Calculated properties

We ran r2SCANh on Sc2Te3 (scandium(III) telluride) (space group #166) and found that its theoretical smallest valence-to-conduction band separation at the same k-point is 1.97 eV, its theoretical electronic band gap Eg with SOC included is 1.03 eV, its ρ is 5.05 g cm⁻³ and its E_hull (compound itself excluded from the hull) is 59 meV per atom. As measured, Sc2Te3 (phase not stated) has a density of 5.29 g/cm³.
When Ga2GeTe (space group #122) is calculated with HSE06+D3, the theoretical smallest valence-to-conduction band separation at the same k-point is 1.27 eV, the theoretical electronic band gap Eg with SOC included is 1.09 eV, the ρ is 5.51 g cm⁻³ and the E_hull (compound itself excluded from the hull) is -8 meV per atom.
We ran HSE on rock-salt InN (space group Fm-3m) and found that its theoretical smallest valence-to-conduction band separation at the same k-point is 1.92 eV and its theoretical electronic band gap Eg with SOC included is 1.03 eV. As measured, InN (P63mc) has a band gap of 0.7 eV (300 K, direct). As measured, InN (wurtzite, P63mc) has a band gap of 0.67 eV (300 K).
When Cs2NiW3O12 (space group R32) is calculated with HSE, the theoretical smallest valence-to-conduction band separation at the same k-point is 2.41 eV.
When SO2 (sulfur dioxide) (space group #41) is calculated with HSE, the theoretical smallest valence-to-conduction band separation at the same k-point is 4.97 eV.
We ran HSE on LiCrSiO4 (space group Pnma) and found that its theoretical smallest valence-to-conduction band separation at the same k-point is 4.56 eV, its ρ is 3.75 g cm⁻³ and its E_hull (compound itself excluded from the hull) is 26 meV per atom.
When GaSCl (space group #158) is calculated with HSE, the theoretical smallest valence-to-conduction band separation at the same k-point is 3.95 eV.
When Al2O3 (alumina) (space group #194) is calculated with HSE, the theoretical smallest valence-to-conduction band separation at the same k-point is 6.23 eV. In experiments on Al2O3 (R-3c), the band gap is 8.8 eV.
When GeAs2O5 (space group #4) is calculated with HSE, the theoretical smallest valence-to-conduction band separation at the same k-point is 5.03 eV and the theoretical electronic band gap Eg with SOC included is 4.97 eV.
We ran HSE on NaBaZnAlSe4 (space group P4/nbm) and found that its theoretical smallest valence-to-conduction band separation at the same k-point is 3.10 eV.
We ran HSE on CaMg2AsP (space group #62) and found that its theoretical smallest valence-to-conduction band separation at the same k-point is 2.28 eV.
We ran HSE on NaHoP4O12 (space group #14) (remark: 4f levels left out) and found that its theoretical smallest valence-to-conduction band separation at the same k-point is 7.70 eV.
We ran HSE on Li2SnF6 (space group P-31m) and found that its theoretical smallest valence-to-conduction band separation at the same k-point is 7.87 eV.
When NaSbN2 (space group #33) is calculated with HSE, the theoretical smallest valence-to-conduction band separation at the same k-point is 2.73 eV and the theoretical electronic band gap Eg with SOC included is 2.73 eV.
We ran HSE on C3F4 (space group Pbcn) and found that its theoretical smallest valence-to-conduction band separation at the same k-point is 6.75 eV.
When Dy3SbO6 (space group I213) is calculated with HSE (remark: 4f levels left out), the theoretical smallest valence-to-conduction band separation at the same k-point is 3.47 eV and the theoretical electronic band gap Eg with SOC included is 3.46 eV.
We ran HSE on ErCuO2 (space group #166) (remark: 4f levels left out) and found that its theoretical smallest valence-to-conduction band separation at the same k-point is 4.03 eV.
We ran HSE on PbSc2S4 (space group #227) and found that its theoretical smallest valence-to-conduction band separation at the same k-point is 2.29 eV.
When Cd4TeSe3 (space group #215) is calculated with HSE06+D3, the theoretical smallest valence-to-conduction band separation at the same k-point is 1.46 eV, the theoretical electronic band gap Eg with SOC included is 1.27 eV, the ρ is 5.81 g cm⁻³ and the E_hull (compound itself excluded from the hull) is 12 meV per atom.
When Mg2PtO4 (space group #74) is calculated with B3LYP, the theoretical smallest valence-to-conduction band separation at the same k-point is 3.17 eV and the ρ is 6.48 g cm⁻³.
When La2AlN3 (space group #15) is calculated with r2SCANh, the theoretical smallest valence-to-conduction band separation at the same k-point is 2.67 eV, the theoretical electronic band gap Eg with SOC included is 2.62 eV, the ρ is 6.29 g cm⁻³ and the E_hull (compound itself excluded from the hull) is -18 meV per atom.
When SrCaNCl (space group #160) is calculated with HSE, the theoretical smallest valence-to-conduction band separation at the same k-point is 3.14 eV.
When GaAl5O9 (space group #12) is calculated with HSE, the theoretical smallest valence-to-conduction band separation at the same k-point is 6.16 eV.
We ran HSE on CuNbF8 (space group #13) and found that its theoretical smallest valence-to-conduction band separation at the same k-point is 3.82 eV and its theoretical electronic band gap Eg with SOC included is 3.72 eV.